DFT results

Task: estimate the PBEsol result for MgScInS$_{4}$ (#74).
Answer: computed band gap E$_{g}$ 0.60 eV

Q: What does OFR2 give for Ca$_{3}$IrAl$_{3}$Si$_{2}$ (#189)?
A: The computed band gap E$_{g}$ is 0.00 eV.

Experimentally, unstrained Cd5SeTe4 (alloy, F-43m) has a band gap of 1.43 eV (photoluminescence).
Task: estimate the r²SCAN0 result for Cd5SeTe4 (R3m) (-1% biaxial strain in the (0001) plane).
Answer: computed band gap E$_{g}$ 2.11 eV

Task: estimate the HSEsol result for CaCd$_{3}$O$_{4}$ (#47).
Answer: computed band gap E$_{g}$ 1.56 eV

Task: estimate the rMS-RPBEl result for SnWO5 (Amm2) (on the lattice of IrWO5).
Answer: computed band gap E$_{g}$ 0.00 eV

Q: What does rSCAN give for AlBNP (Pmm2) (-2.4% uniaxial strain along [001])?
A: The computed band gap E$_{g}$ is 0.00 eV.

Task: estimate the HSE06 result for TiRu$_{7}$ (#225).
Answer: computed band gap E$_{g}$ 0.00 eV

Q: What does HSE06 give for BaSr$_{2}$MgTe$_{4}$ (#10)?
A: The computed band gap E$_{g}$ is 2.07 eV.

Q: What does DD-RSH-CAM give for Cs2MgI3Cl (Immm)?
A: The computed band gap E$_{g}$ is 5.46 eV.

Q: What does HSE06 give for VWCN (Amm2)?
A: The computed band gap E$_{g}$ is 0.00 eV.

Task: estimate the HSE06 result for MgBe2As2 (P-3m1).
Answer: computed band gap E$_{g}$ 0.97 eV

Task: estimate the LDA result for PtN$_{2}$O$_{2}$ (#166).
Answer: computed band gap E$_{g}$ 1.63 eV

Task: estimate the LDA result for AlPSiS (#156).
Answer: computed band gap E$_{g}$ 0.86 eV

Task: estimate the GW (G₀W₀@r²SCAN) result for AgMgInSe$_{3}$ (#8).
Answer: computed band gap E$_{g}$ 1.27 eV

In experiments on SbSI (phase not stated), the optical gap is 1.95 eV (single crystal, light polarized perpendicular to spontaneous polarization, optical absorption).
Task: estimate the HSE06+D3 result for SbSI (#156).
Answer: computed band gap E$_{g}$ 2.11 eV

Q: What does HSE06 give for NbTaC2 (P4mm)?
A: The computed band gap E$_{g}$ is 0.00 eV.

In experiments on unstrained Cu2GeS3 (Cc), the band gap is 1.65 eV (powder, 295 K, quantum-efficiency edge).
Task: estimate the M06-SX result for monoclinic Cu2GeS3 (Cc) (+1% biaxial strain in the (010) plane).
Answer: computed band gap E$_{g}$ 1.48 eV

Q: What does DD-RSH-CAM give for Na$_{2}$SnTeO$_{6}$ (#146) (-1% [0001] uniaxial strain)?
A: The computed band gap E$_{g}$ is 6.56 eV.

In experiments on SrTe (Fm-3m), the smallest direct gap is 3.6 eV (optical spectroscopy).
Task: estimate the GW (G₀W₀@HSE06) result for CsCl-type SrTe.
Answer: computed band gap E$_{g}$ 1.60 eV

Task: estimate the PBEsol+DMFT result for TiRuIrIn (F-43m).
Answer: computed band gap E$_{g}$ 0.00 eV

As measured, unstrained LiNbO3 (R3c) has an optical gap of 3.78 eV.
Task: estimate the HSE06 result for ferroelectric LiNbO$_{3}$ (#161) (under biaxial strain of +2% in the (0001) plane).
Answer: computed band gap E$_{g}$ 4.98 eV

Q: What does HSE06+D3(BJ) give for SnGe$_{5}$P$_{6}$ (#8) (P = 6 GPa)?
A: The computed band gap E$_{g}$ is 0.00 eV.

Q: What does HSE06 give for cubic perovskite BaMoO$_{3}$ (#221) (-2% [111] uniaxial strain)?
A: The computed band gap E$_{g}$ is 0.00 eV.

Task: estimate the HSE06 result for GaAl$_{4}$As$_{4}$Sb (#119).
Answer: computed band gap E$_{g}$ 1.66 eV

Task: estimate the HSE03 result for CaInGe (#12) (lattice parameters set to SrInGe values).
Answer: computed band gap E$_{g}$ 0.00 eV

Task: estimate the HISS result for CdPtSn$_{2}$O$_{6}$ (#65) (P = 6 GPa) (remark: doubtful).
Answer: computed band gap E$_{g}$ 1.25 eV

Q: What does r²SCANh give for In$_{3}$PAsSb (#156)?
A: The computed band gap E$_{g}$ is 0.16 eV.

Task: estimate the HISS result for MnRhCoSi (F-43m).
Answer: computed band gap E$_{g}$ 0.00 eV

Task: estimate the LDA result for TiCuB (#63).
Answer: computed band gap E$_{g}$ 0.00 eV

Q: What does HSE06 give for FePd$_{2}$Cu (#123) (uniaxial [001] strain of +1.5%, laterally clamped)?
A: The computed band gap E$_{g}$ is 0.00 eV.

Task: estimate the PBEsol result for Al2PAs (R3m).
Answer: computed band gap E$_{g}$ 1.25 eV

Task: estimate the r²SCAN+SOC result for Y$_{2}$La$_{4}$Pd$_{3}$Pt$_{3}$ (#139).
Answer: computed band gap E$_{g}$ 0.00 eV